{"formula": "HfCo2Si2", "sg": "I4/mmm", "xc": "PBEsol", "intrinsic resistivity at 300 K [micro-ohm cm]": 12.5}
{"formula": "hexagonal C2SbTi4Zn", "sg": "P-6m2", "case": "at the lattice parameters of Ti4AuC2Sb", "xc": "PBEsol", "intrinsic resistivity at 300 K [micro-ohm cm]": 33.0}
{"formula": "tetragonal MoPt6Zn", "sg": "P4/mmm", "case": "at the lattice parameters of MgMoPt6", "xc": "PBEsol", "intrinsic resistivity at 300 K [micro-ohm cm]": 28.8}
{"formula": "LaScNi2Sn2", "sg": "P-3m1", "xc": "PBEsol", "intrinsic resistivity at 300 K [micro-ohm cm]": 29.8}
{"formula": "tetragonal AgRu2Ta", "sg": "I-4m2", "xc": "r2SCAN", "remark": "doubtful", "intrinsic resistivity at 300 K [micro-ohm cm]": 122.6}
{"formula": "rhombohedral N6Ta3TiV2", "sg": "R32", "case": "at the lattice parameters of TiTa3Nb2N6", "xc": "PBEsol", "intrinsic resistivity at 300 K [micro-ohm cm]": 49.2}
{"formula": "rhombohedral Mo3N", "sg": "R-3c", "case": "at the lattice parameters of Ti3N", "xc": "r2SCAN", "intrinsic resistivity at 300 K [micro-ohm cm]": 53.2}
{"formula": "hcp Ti", "case": "+1.5% (10-10) biaxial strain", "xc": "PBEsol", "intrinsic resistivity at 300 K [micro-ohm cm]": 53.2, "experiment": "unstrained Ti (α, hcp, P63/mmc): resistivity 42 μΩ cm (293 K)"}
{"formula": "cubic NbO", "sg": "Pm-3m", "case": "uniaxially strained by -0.5% along [111]", "xc": "PBEsol", "intrinsic resistivity at 300 K [micro-ohm cm]": 14.6, "experiment": "unstrained NbO (Pm-3m): resistivity 21 μΩ cm (295 K)"}
{"formula": "orthorhombic MoSi6TiW", "sg": "Fmm2", "xc": "r2SCAN", "intrinsic resistivity at 300 K [micro-ohm cm]": 20.4}
{"formula": "Ti2PtCuIn2", "sg": "P-6m2", "xc": "PBEsol", "intrinsic resistivity at 300 K [micro-ohm cm]": 40.5}
{"formula": "tetragonal Ge2HfNi2Pd", "sg": "P4mm", "case": "+1% (001) biaxial strain", "xc": "PBEsol", "intrinsic resistivity at 300 K [micro-ohm cm]": 64.4}
{"formula": "trigonal HfMoN4Ti2", "sg": "P3m1", "xc": "r2SCAN", "remark": "doubtful", "intrinsic resistivity at 300 K [micro-ohm cm]": 105.7}
{"formula": "tetragonal AuYZr2", "sg": "P4mm", "case": "at the lattice parameters of YZr2Ni", "xc": "PBEsol", "intrinsic resistivity at 300 K [micro-ohm cm]": 52.4}
{"formula": "trigonal C2NZr3", "sg": "P-3m1", "xc": "PBEsol", "intrinsic resistivity at 300 K [micro-ohm cm]": 11.6}
{"formula": "SrCuZn2In", "sg": "Imm2", "xc": "PBEsol", "intrinsic resistivity at 300 K [micro-ohm cm]": 14.7}